Simulation summary

Calculations on ScInAlN3 (P3m1) with GGA-PBE yield a heat of formation of -0.87 eV per atom.
With GGA-PBEsol, we obtain for cubic LiCa₃ (Pm-3m, no. 221) a calculated band gap of 0.00 eV.
Calculations on rhombohedral B₂AsSb (R3m, no. 160) (-0.75% uniaxial strain along [0001]) with RPBE yield a calculated minimum vertical band gap of 1.146 eV.
With r²SCAN, we obtain for tetragonal Cs₂SnBr₂Cl₄ (I4/mmm, no. 139) a V/N of 33.5 Å^3/atom.
Calculations on monoclinic B₂NP (Cm, no. 8) (-1.5% uniaxial strain along [010]) with GFN1-xTB (tight binding) yield a V/N of 9.7 Å^3/atom.
With PBE+D3(BJ), we obtain for B2 MgAg (Pm-3m) (+3% biaxial strain in the (001) plane) (remark: doubtful: the k-mesh, or the interpolation on it, may be too coarse) a lowest zone-centre optic mode frequency (negative when imaginary) of 201.8 cm-1.
With PET-OMat-S (machine-learned potential), we obtain for 3C-silicon carbide (+1.5% biaxial strain in the (110) plane) a strain energy per atom of 7.728 meV per atom and a mean in-plane normal stress in the tension-positive convention of 7.639 GPa.
With r²SCAN, we obtain for hexagonal vanadium monoselenide (P6₃/mmc, no. 194) (on the lattice of VP) a density of states within about 0.2 eV of the Fermi energy of 0.663 states/eV per atom and a ⟨vF⟩ of 3.915 10⁵ m/s.
Calculations on BeZn2S2Se (P3m1) (-1.5% biaxial strain in the (0001) plane) with GGA-PBEsol yield a strain energy per atom of 4.331 meV per atom and a mean in-plane normal stress in the tension-positive convention of -2.405 GPa.
Calculations on orthorhombic TaMo (Cmmm, no. 65) with LDA yield a V/N of 16.0 Å^3/atom.
Calculations on zinc blende gallium(III) phosphide (F-43m, no. 216) (at 2 GPa) with PBE+D3 (remark: doubtful) yield a V/N of 20.0 Å^3/atom. When GaP (F-43m) at ambient pressure is measured, the volume is 20.24 Å³/atom (diffraction).
With GGA-PBE, we obtain for hexagonal tungsten carbide (+3% biaxial strain in the (0001) plane, other dimensions held) a lowest zone-centre optic mode frequency (negative when imaginary) of 507.7 cm-1.
With GGA-PBE, we obtain for Ba3MgS4 (Pm-3m) (remark: doubtful: the cell and its end members may not have kept one structure) an E_mix (ref. MgS and BaS, both Fm-3m) of 214.7 meV per atom.
Calculations on hcp rhenium with GGA-PBE (remark: without LO-TO splitting) yield a highest Γ-point phonon frequency of 114 cm-1.
Calculations on body-centered cubic niobium metal with LDA yield a density of states within about 0.4 eV of the Fermi energy of 1.309 states/eV per atom and a max. Γ phonon freq. (computed cell) of 226.5 cm-1.
With LDA, we obtain for cubic HfCu₂In (Fm-3m, no. 225) a density of states within about 0.2 eV of the Fermi energy of 0.312 states/eV per atom, a ⟨vF⟩ of 7.481 10⁵ m/s, an arithmetic mean of the Voigt and Reuss shear moduli of 58.91 GPa, a Hill Young's modulus EH of 156.4 GPa, an elastic constant C11 of 196.2 GPa and an elastic constant C12 of 128.4 GPa.